Simulation summary

With GGA-PBE, we obtain for fluorite-type purple gold (under an applied pressure of 10 GPa) a density of states within about 0.2 eV of the Fermi energy of 0.291 states/eV per atom and an average band velocity magnitude at E_F of 10.97 10⁵ m/s.
With GGA-PBEsol, we obtain for hafnium dioxide (P42/nmc, #137) ((001) in-plane biaxial strain of -0.8%) an atomic volume of 11 Å3/atom. Experiment gives unstrained HfO2 (P21/c) a volume of 11.53 Å³/atom (diffraction).